Calculated properties

NbMo3S6Se2 [Pm] by PBE+D3(BJ) (remark: doubtful) => density of states within about 0.4 eV of the Fermi level 0.262 states/eV per atom
LaFeO3 [Pm-3m], P = 1.5 GPa by PBEsol => magnetic moment 0.5 μB/atom [lab value: LaFeO3 (orthorhombic perovskite, Pnma) at ambient pressure: saturation moment per atom 0.0088 μB (single crystal, in a saturating field, weak ferromagnetic moment of canted antiferromagnet)]
hexagonal HfB2, uniaxial [0001] strain of -0.8% by MACE-MPA-0 (machine-learned potential) => volume 10 Å³/atom [lab value: unstrained HfB2 (P6/mmm): volume 9.90 Å³/atom (diffraction)]
GeTiO4 [P21] by HSEsol => theoretical smallest direct gap 6.093 eV
TiHfO4 [F-43m], same cell size and shape as GeHfO4 by PBEsol => lowest optical phonon at the zone centre (negative if imaginary) -146.9 cm⁻¹, mean electronic relative permittivity 2.700, long-wavelength refractive index (mean over directions) 1.643, birefringence (extraordinary less ordinary index) 0.000 [lab value: TiHfO4 (orthorhombic, Pbcn): refractive index 2.08 (film, at 550 nm, as deposited, XPS Hf:Ti 0.48:0.52)]
Si3Ge2Sn [Imm2], +1% biaxial strain in the (001) plane by GW (G0W0 from PBE) => theoretical band gap 0.6 eV
Sr2ZrGeO6 [Amm2] by LDA => theoretical smallest direct gap 2.552 eV
TaNbS5 [Amm2] by vdW-DF-cx => formation energy -0.8 eV/atom
IrRuCl6, 2D form, uniaxially strained by +2% along a shortest lattice vector, transverse dimensions unchanged by PBEsol => density of states within about 0.2 eV of the Fermi level 0.885 states/eV per atom, spin polarisation near the Fermi level -91.97 %, largest spin moment on one atom 0.638 μB, energy relative to the unstrained cell 0.838 meV/atom, uniaxial stress, positive in tension 0.642 N/m
CsKTeCl6 [F-43m], +4.5% (111) biaxial strain by PBE => lattice constant a 10.79 Å, density 2.714 g/cm³, mean distance to the nearest neighbour 2.791 Å, shortest distance from Cs to its first shell of neighbours 3.724 Å, longest distance from Cs to its first shell of neighbours 3.907 Å, strain normal to the (111) plane -2.558 %
Co3NiSi8 [R-3m], -2% uniaxial strain along [1-100] by GFN1-xTB (tight binding) => volume 14 Å³/atom
Nb2AsP [Imm2], under uniaxial strain of +2% in the [001] direction, other dimensions fixed by PBE => mean distance to the nearest neighbour 2.589 Å, shortest distance from As to its first shell of neighbours 2.593 Å, longest distance from As to its first shell of neighbours 2.670 Å